{"formula": "monoclinic SrMgF₄", "sg": "P2₁", "xc": "PBE", "a-axis length [angstrom]": 7.666, "b lattice parameter [angstrom]": 17.085, "length of lattice vector c [angstrom]": 7.894, "lattice parameter β [°]": 104.85}
{"formula": "tetragonal LaAu₂Ge₂", "sg": "I4/mmm", "xc": "BLYP", "a-axis length [angstrom]": 4.684, "length of lattice vector c [angstrom]": 10.566, "experiment": "a = 4.422, c = 10.45 Å (ThCr2Si2-type tetragonal, 300 K, powder XRD)"}
{"formula": "orthoferrite YbFeO3", "sg": "Pnma", "xc": "HSEsol", "calculated Eg [eV]": 3.54, "experiment": "optical gap = 2.1 eV (orthorhombic)"}
{"formula": "rhombohedral BiI₃", "sg": "R3̄", "xc": "BLYP", "remark": "it relaxed far from the starting structure", "a-axis length [angstrom]": 8.132, "length of lattice vector c [angstrom]": 37.378, "experiment": "a = 7.525, c = 20.703 Å (trigonal layered)"}
{"formula": "cubic perovskite TlMnCl₃", "xc": "r2SCAN0", "average volume per atom [Å³ per atom]": 25.4}
{"formula": "tetragonal PtS", "xc": "SCAN", "ΔEf [eV/atom]": -0.58, "experiment": "formation enthalpy = -81.6 kJ/mol, or -0.423 eV/atom (cooperite)"}
{"formula": "trigonal ZrSeS", "sg": "P3m1", "xc": "LAK", "a-axis length [angstrom]": 3.799, "length of lattice vector c [angstrom]": 6.224}
{"formula": "orthoferrosilite (FeSiO₃)", "xc": "r2SCAN+rVV10", "cohesive energy [eV/atom]": 6.01}
{"formula": "rock-salt RbBr", "sg": "Fm-3m", "xc": "r2SCAN+D4", "ΔEf [eV/atom]": -1.98, "experiment": "formation enthalpy = -389.2 kJ/mol (298 K)"}
{"formula": "tetragonal RhGa₃", "sg": "P4₂/mnm", "xc": "r2SCAN", "average volume per atom [Å³ per atom]": 17.3, "experiment": "RhGa3 (Cmc21): volume = 15.56 Å³/atom (diffraction)"}
{"formula": "rhodochrosite (MnCO₃)", "xc": "r2SCAN+D4", "ΔEf [eV/atom]": -1.78, "experiment": "formation enthalpy = -894.1 kJ/mol, or -1.853 eV/atom (298 K)"}
{"formula": "NaCl-type InTe", "xc": "r2SCAN", "cohesive energy [eV/atom]": 2.72}